{"compound": "WMo2Br12", "space_group": "P-31m", "method": "r2SCAN+U+rVV10", "field gradient Vzz (W) [×10²¹ V/m²]": 0.58, "field gradient's asymmetry (W)": 0.00, "field gradient Vzz (Mo) [×10²¹ V/m²]": -0.32, "field gradient's asymmetry (Mo)": 0.00, "quadrupole coupling size (Mo) [MHz]": 0.168, "highest NQR line (Mo) [MHz]": 0.050}
{"compound": "Nb12P7", "space_group": "P-6", "method": "r2SCAN", "electrons per atom (filled shells, Nb 4d)": 4.4, "band centre from the Fermi level (filled shells, Nb 4d) [eV]": -2.90, "electrons per atom (filled shells, P 3p)": 3.5, "band centre from the Fermi level (filled shells, P 3p) [eV]": -4.89}
{"compound": "Ti4V2In3N3", "space_group": "C2/c", "method": "r2SCAN", "nearest neighbours (Ti–N) [Å]": 2.06, "nearest neighbours (V–N) [Å]": 2.06, "nearest neighbours (V–In) [Å]": 2.94}
{"compound": "CaCuGe2O6", "space_group": "P21/c", "method": "r2SCAN", "volume [Å³ per atom]": 11.7, "measured": "volume = 11.71 Å³/atom (150 K, diffraction)"}
{"compound": "VMn3Rh4", "space_group": "Pmmm", "method": "r2SCAN", "colour CIELAB (L*)": 82, "colour CIELAB (a*)": 0.00, "colour CIELAB (b*)": 4, "colour CIELAB (C*)": 4}
{"compound": "CaAl2SiO6", "space_group": "Cc", "method": "GW (G0W0 from r2SCAN)", "calculated least direct gap [eV]": 8.17, "quasiparticle weight at valence top": 0.80, "quasiparticle weight at conduction bottom": 0.86}
{"compound": "Cu3O2(BO3)", "space_group": "P21/c", "method": "r2SCAN", "mean electron effective mass [electron masses]": 1.00}
{"compound": "ZrVAg", "space_group": "P4/nmm", "method": "r2SCAN", "states at the Fermi level per eV per atom of its element (Zr 4d)": 0.93, "states at the Fermi level per eV per atom of its element (V 3d)": 1.17, "states at the Fermi level per eV per atom of its element (Ag 4d)": 0.035}
{"compound": "In12GaSn3", "space_group": "P4/mmm", "method": "r2SCAN", "mean Bader charge (In) [e]": 0.05, "mean Bader charge (Ga) [e]": -0.15, "mean Bader charge (Sn) [e]": -0.16}
{"compound": "ZnCoPuO6", "space_group": "P-31c", "method": "r2SCAN+U", "other spins edge below the valence band top [eV]": 0.02, "other spins edge above the conduction band bottom [eV]": 0.32}
{"compound": "C11H12ClN", "space_group": "P21", "method": "r2SCAN+rVV10 shifted to the HSE06 gap", "refractive index at long wavelengths": 1.83, "electronic permittivity": 3.34, "refractive index at 589 nm": 1.89, "birefringence at long wavelengths": 0.276, "birefringence at 589 nm": 0.328, "Abbe number": 16}
{"compound": "Sr2AlGe2", "space_group": "C2/m", "method": "r2SCAN", "remark": "metallic, and in good metals electrons carry most of the heat", "bulk over shear modulus": 1.63, "longitudinal sound speed [km/s]": 4.17, "transverse sound speed [km/s]": 2.43, "mean sound speed [km/s]": 2.69, "Debye temperature [K]": 267, "minimum lattice thermal conductivity [W/(m K)]": 0.56}